Computed values

At the r²SCAN level, hexagonal NbTaIr6 (P-6m2) shows a V/N of 14.9 A^3/atom.
At the HSE06 level, rhombohedral HgZn3S2Se2 (R3m) (under biaxial strain of +1% in the (0001) plane) shows an out-of-plane strain ε⊥ for the (0001) orientation of -0.629 %.
At the r²SCAN level, monoclinic Cd2Hg3S2Se3 (Cm) (ε_biax = -3.6% in the (100) plane, all other strains zero) shows a computed Eg (direct) of 0.171 eV.
According to PET-OMat-S (machine-learned potential), monoclinic Ba2Ge2AsP3 (C2) (-0.8% uniaxial strain parallel to [001]) has a strain energy per atom of 0.383 meV/atom and a uniaxial tensile stress (negative in compression) of -0.558 GPa.
At the PBEsol level, LiAs3O8 (C2/m) (+3% biaxial strain in the (001) plane) shows a mean in-plane stress σ∥ (positive = tensile) of 6.175 GPa.
According to WC, Rb2PbCl4 (C2/m) has a V/N of 32.1 A^3/atom.
According to PET-OMat-S (machine-learned potential), tetragonal Mg3Lu4Al (P4/mmm) has a V/N of 24.8 A^3/atom.
According to HSE06, awaruite (Ni3Fe) has a V/N of 11.3 A^3/atom. Measurements on it find a volume of 11.14 Å³/atom (diffraction).
At the PBEsol level, monoclinic PdGe2 (C2/m) shows a computed energy band gap of 0.00 eV.
At the PBEsol level, monoclinic ZrW2NbC4 (C2/m) (under biaxial strain of +1.6% in the (001) plane) shows a V/N of 11.2 A^3/atom.
At the r2SCAN+D3(BJ) level, orthorhombic Ca2CdO3 (Immm) shows a lowest optical phonon frequency at Γ (imaginary shown as negative) of 125.6 cm^-1, an average ε∞ of 4.056 and a direction-averaged n(0) of 2.014.
According to PBEsol, hexagonal Ca3Au2AgAl3 (P-62m) has a V/N of 21.0 A^3/atom.
According to HSEsol, monoclinic Sc4AsSe4 (C2/m) has a V/N of 21.6 A^3/atom.
At the AK13 level, triclinic nitrogen dioxide (NO2) (P-1) (at a pressure of 6 GPa) (remark: doubtful) shows a harmonic mean of the directional hole effective masses of 1.743 mₑ.
According to PET-OMat-S (machine-learned potential), trigonal Ga3In4BN8 (P3m1) has a ΔEf of -0.05 eV per atom.
According to PBEsol, monoclinic Fe2CoMn3 (P2/m) (at a pressure of 12 GPa) has a distance from manganese to the furthest atom in its first coordination sphere of 2.414 angstrom and a volume change of -3.868 %.